Simulation summary

With DFT-HSE06, we obtain for YScIn2N4 (No. 25) (+1.6% uniaxial strain along [100], other dimensions held) a computed band gap of 2.21 eV. With DFT-PBEsol, we obtain for Hf3Ni2Si3 (No. 63) (-2% biaxial strain in the (001) plane) a lattice parameter a of 3.735 angstrom, a b-axis length of 9.541 angstrom, a unit-cell edge length c of 13.00 angstrom, a calculated density of 10.57 g/cc, a mean nearest-neighbour distance of 2.415 angstrom and a shortest center-to-vertex distance in the Ni coordination polyhedron of 2.226 angstrom. In experiments on Hf3Ni2Si3 (Cmcm), a = 3.831, b = 9.862, c = 13.003 Å (diffraction, on the paper's own axes). In experiments on unstrained Hf3Ni2Si3 (orthorhombic, Cmcm), the density is 9.97 g/cm³ (X-ray density, X-ray diffraction). With GW (G₀W₀@PBE), we obtain for AlYIn2O6 (No. 156) (at 9 GPa) a computed lowest direct bandgap of 3.323 eV. With DFT (LDA), we obtain for CdSb (cadmium monoantimonide) (No. 61) (+1.5% biaxial strain in the (001) plane, other dimensions held) a computed band gap of 0.00 eV. Experimentally, unstrained CdSb (Pbca) has a band gap of 0.46 eV (298 K). Calculations on beta′-CuZn with DFT-PBE yield an average volume per atom of 13.0 Å^3/atom. As measured, it has a volume of 12.77 Å³/atom (diffraction). Calculations on LaHF (F-43m) (at 12 GPa) with DFT-r2SCAN yield a density of states within about 0.2 eV of the Fermi energy of 0.369 states/eV per atom and a mean Fermi speed of 4.906 10⁵ m/s. With DFT (LDA), we obtain for SnCd3Se3Te (P4mm) a heat of formation of -0.38 eV per atom. Calculations on Ti2Pd2GeSi (Pmn21) with revTPSS (remark: doubtful: it includes the strain energy of another functional's geometry) yield a heat of formation of -0.86 eV per atom. Calculations on SrCePdO4 (No. 107) with SevenNet-l3i5 (machine-learned potential) yield an average volume per atom of 14.8 Å^3/atom. Calculations on ordered Cd0.5Zn0.5O (No. 156) (+4.5% biaxial strain in the (0001) plane, other dimensions held) with DFT-r2SCAN yield an E_strained − E_unstrained of 38.97 meV atom⁻¹ and an average in-plane stress (tensile positive) of 9.177 GPa. Calculations on ordered Ni2Si0.5Ge0.5 (No. 187) with DFT-r2SCAN yield a density of states within about 0.2 eV of the Fermi energy of 0.549 states/eV per atom. Calculations on Sr2CaRu3O9 (P4/mmm) with DFT-r2SCAN yield an average volume per atom of 12.1 Å^3/atom. With MACE-MPA-0 (machine-learned potential), we obtain for TiWTe8 (No. 89) (-1.2% biaxial strain in the (001) plane) an E_strained − E_unstrained of 2.694 meV atom⁻¹ and an average in-plane stress (tensile positive) of -1.269 GPa. With SevenNet-l3i5 (machine-learned potential), we obtain for InB4As5 (R3m) (remark: doubtful: it relaxed to a cell whose proportions differ from the given one's by over 8%; without LO-TO splitting) a highest optical phonon frequency at Γ of 618 cm-1. With DFT-PBEsol, we obtain for YMnS3 (P63/mmc) a net spin moment of 0.80 μB per atom. Calculations on Sr2PbMgNb2O9 (No. 164) (at 5 GPa) with HSE06@PBE yield a computed band gap of 4.75 eV. With DFT (LDA), we obtain for GeF2 (germanium(II) fluoride) (No. 62) (+3% biaxial strain in the (010) plane) an average volume per atom of 14.8 Å^3/atom. Measurements on unstrained GeF2 (P212121) find a volume of 16.73 Å³/atom (diffraction). Calculations on Ti2NbVO8 (No. 35) (at 3 GPa) with DFT-PBEsol yield a net spin moment of 0.16 μB per atom. With MACE-MPA-0+D3(BJ) (machine-learned potential), we obtain for Sr3HfTi2O9 (No. 123) (+1.6% biaxial strain in the (110) plane, other dimensions held) an E_strained − E_unstrained of 8.203 meV atom⁻¹ and an average in-plane stress (tensile positive) of 6.207 GPa. With WC, we obtain for AgBr (silver monobromide) (No. 225) (on the lattice of AgCl) a computed lowest direct bandgap of 2.684 eV. In the lab, unstrained AgBr (phase not stated) shows a smallest direct gap of 4.44 eV (4.2 K, exciton peak plus binding energy, optical absorption). With PBE+D3(BJ), we obtain for ZrSnP2I2 (No. 6) a heat of formation of -0.49 eV per atom. Calculations on InAl3C3 (No. 187) with DFT-PBEsol yield a density of states within about 0.2 eV of the Fermi energy of 0.272 states/eV per atom. With optB88-vdW, we obtain for ScGe2SbSe5 (No. 156) a computed lowest direct bandgap of 0.687 eV. Calculations on MnFeCoNi (No. 10) (-2.25% biaxial strain in the (001) plane, other dimensions held) with MACE-MPA-0 (machine-learned potential) yield an E_strained − E_unstrained of 13.45 meV atom⁻¹ and an average in-plane stress (tensile positive) of -9.398 GPa. With DFT-PBEsol, we obtain for L11 NiCu a calculated density of 9.448 g/cc, a mean nearest-neighbour distance of 2.470 angstrom, a lattice parameter a of 2.470 angstrom, a unit-cell edge length c of 12.20 angstrom and an avg. NN distance at the Cu site (12 neighbors) of 2.477 angstrom. Calculations on an isolated sheet of AlIn4GaS6 with DFT-PBEsol (remark: doubtful) yield an ionization energy of 6.09 eV. With DFT-PBEsol, we obtain for Mn6GaBi (No. 187) (+1.6% uniaxial strain along [0001]) a net spin moment of 1.36 μB per atom. Calculations on ordered In0.8Al0.2Sb (No. 82) with DFT-r2SCAN yield a computed band gap of 0.20 eV. With DFT-r2SCAN, we obtain for Cd2MgWO6 (I4/m) a heat of formation of -2.02 eV per atom. Calculations on TiVSi2 (No. 71) (+3% uniaxial strain along [001]) with DFT-r2SCAN yield a computed band gap of 0.00 eV. With DFT-PBEsol, we obtain for Pb2HfTiO6 (No. 123) an average volume per atom of 12.9 Å^3/atom. With DFT (LDA), we obtain for ordered CaBr1.5I0.5 (No. 187) an average volume per atom of 38.6 Å^3/atom.